DFT results

[HSE06] tetragonal zirconium(IV) oxide, Pb incorporated on the Zr sublattice, site fraction 1/8: lattice parameter along the a axis = 3.607 Å, c lattice constant = 5.249 Å, mean dopant-site bond length (CN = 4) = 2.084 Å, per-atom volume change ΔV/V_0 = 1.894 %
[PBEsol] orthorhombic TiCu₆Al (Pmm2), Si incorporated on the Al sublattice, site fraction 1/4: lattice parameter along the a axis = 4.253 Å, cell parameter along the b axis = 5.091 Å, c lattice constant = 4.492 Å, mean dopant-site bond length (CN = 12) = 2.559 Å, per-atom volume change ΔV/V_0 = -0.423 %
[r2SCAN] orthorhombic Sr₂Au₃Al (Pmm2): lattice parameter along the a axis = 4.113 Å, cell parameter along the b axis = 4.604 Å, c lattice constant = 8.084 Å, density = 8.604 g cm⁻³, mean nearest-neighbour distance = 2.829 Å, Al–neighbour distance averaged over the 3 closest atoms = 2.546 Å
[r2SCAN] monoclinic zirconium titanate (P2/c): lattice parameter along the a axis = 4.907 Å, cell parameter along the b axis = 5.190 Å, c lattice constant = 5.053 Å, density = 5.285 g cm⁻³, mean nearest-neighbour distance = 1.930 Å, β (conventional cell) = 97.41 deg; vs experimental value: ZrTiO4 (orthorhombic, Pbcn): density = 5.15 g/cm³ (theoretical density from unit cell)
[r2SCAN] In3AlAs2Sb2 (Cm), Ge substituting for Sb (site 1 of 4), 1 in 8: lattice parameter along the a axis = 28.88 Å, cell parameter along the b axis = 4.349 Å, c lattice constant = 7.632 Å, mean dopant-site bond length (CN = 4) = 2.596 Å, per-atom volume change ΔV/V_0 = -1.373 %
[r2SCAN] cubic ZrPd₂In (Fm-3m): lattice parameter along the a axis = 6.581 Å, density = 9.763 g cm⁻³, mean nearest-neighbour distance = 2.849 Å, min. internuclear distance = 2.849 Å; vs experimental value: a = 6.553 Å (polycrystal, powder X-ray diffraction)
[HSE06+D3] trigonal YSiTe₃ (P-31m): lattice parameter along the a axis = 7.233 Å, c lattice constant = 7.432 Å, density = 4.929 g cm⁻³, mean nearest-neighbour distance = 2.587 Å, average interlayer spacing = 7.432 Å
[r2SCAN] MgCdZn2Te4 (Amm2), In substituting for Zn, 1 in 8: lattice parameter along the a axis = 4.499 Å, cell parameter along the b axis = 8.963 Å, c lattice constant = 12.79 Å, mean dopant-site bond length (CN = 4) = 2.942 Å, per-atom volume change ΔV/V_0 = 2.439 %
[PBEsol] monoclinic ScCuSe₂ (P2/m), Br incorporated on the Se sublattice (next to 2 Cu and 3 Sc), 12.5% Br substitution: lattice parameter along the a axis = 6.267 Å, cell parameter along the b axis = 3.837 Å, c lattice constant = 6.635 Å, mean dopant-site bond length (CN = 5) = 2.953 Å, per-atom volume change ΔV/V_0 = -0.328 %
[PBEsol] tetragonal trimanganese dinitride (I4/mmm) (remark: not the ground state): lattice parameter along the a axis = 2.794 Å, c lattice constant = 11.86 Å; vs experimental value: a = 2.974, c = 12.126 Å (tetragonal)
[r2SCAN] La2AuAl6Ge4 (R-3m): lattice parameter along the a axis = 4.260 Å, c lattice constant = 53.22 Å, density = 5.523 g cm⁻³, mean nearest-neighbour distance = 2.652 Å, min. internuclear distance = 2.549 Å
[r2SCAN] cubic CaLaAuGe (F-43m): lattice parameter along the a axis = 7.409 Å
[r2SCAN] VRh8 (I4/mmm): lattice parameter along the a axis = 8.047 Å, c lattice constant = 3.781 Å, density = 11.86 g cm⁻³, mean nearest-neighbour distance = 2.632 Å, min. internuclear distance = 2.607 Å
[r2SCAN] rhombohedral CaBiO₃ (R3), Na incorporated on the Ca sublattice (site 2 of 2), 25% Na substitution: lattice parameter along the a axis = 5.843 Å, c lattice constant = 14.85 Å, mean dopant-site bond length (CN = 6) = 2.403 Å, per-atom volume change ΔV/V_0 = -1.160 %
[r2SCAN] tetragonal NbRhCoGa (I-4m2), Sn incorporated on the Ga sublattice, 12.5% Sn substitution: lattice parameter along the a axis = 3.946 Å, c lattice constant = 7.180 Å, mean dopant-site bond length (CN = 12) = 2.767 Å, per-atom volume change ΔV/V_0 = 1.402 %
[r2SCAN] tetragonal MgSc₃Ni₂ (P4/mmm), Ca incorporated on the Mg sublattice, 25% Ca substitution: lattice parameter along the a axis = 3.173 Å, c lattice constant = 11.36 Å, mean dopant-site bond length (CN = 12) = 3.365 Å, per-atom volume change ΔV/V_0 = 4.362 %
[HSE06] cubic NaAg₃S₂ (Fd-3m), Ni incorporated on the Ag sublattice, site fraction 1/12: lattice parameter along the a axis = 12.46 Å, mean dopant-site bond length (CN = 2) = 2.196 Å, per-atom volume change ΔV/V_0 = -1.226 %
[r2SCAN] tetragonal Ir₅ZnAl₄ (P4/mmm), Ga incorporated on the Al sublattice (8-fold site), site fraction 1/16: lattice parameter along the a axis = 2.993 Å, c lattice constant = 15.00 Å, mean dopant-site bond length (CN = 8) = 2.594 Å, per-atom volume change ΔV/V_0 = 0.157 %
[HSE06] chalcopyrite CdGeP2 (I-42d), Ta substituting for Ge, 1 in 8: lattice parameter along the a axis = 5.763 Å, c lattice constant = 10.95 Å, mean dopant-site bond length (CN = 4) = 2.399 Å, per-atom volume change ΔV/V_0 = 0.986 %
[r2SCAN] orthorhombic Ba₂HgSbBi (Cmc2₁), S incorporated on the Sb sublattice, site fraction 1/6: lattice parameter along the a axis = 4.969 Å, cell parameter along the b axis = 18.88 Å, c lattice constant = 8.262 Å, mean dopant-site bond length (CN = 2) = 3.280 Å, per-atom volume change ΔV/V_0 = -1.085 %
[r2SCAN] tetragonal Sc₆InN₇ (I4/mmm), C incorporated on the N sublattice (site 3 of 4), 7.14% C substitution: lattice parameter along the a axis = 3.204 Å, c lattice constant = 31.83 Å, mean dopant-site bond length (CN = 6) = 2.276 Å, per-atom volume change ΔV/V_0 = 0.828 %
[r2SCAN] monoclinic Y₃Co₂Sn₃ (C2/m): lattice parameter along the a axis = 16.47 Å, cell parameter along the b axis = 4.354 Å, c lattice constant = 5.040 Å, density = 6.911 g cm⁻³, mean nearest-neighbour distance = 2.724 Å, β (conventional cell) = 100.0 deg
[r2SCAN] tetragonal Sr₂AgSn₅ (I4mm): lattice parameter along the a axis = 6.634 Å, c lattice constant = 10.84 Å
[HSE06] AgGaSTe (I212121): lattice parameter along the a axis = 5.916 Å, cell parameter along the b axis = 6.284 Å, c lattice constant = 11.19 Å, density = 5.386 g cm⁻³, mean nearest-neighbour distance = 2.472 Å, Ga–neighbour distance averaged over the 4 closest atoms = 2.461 Å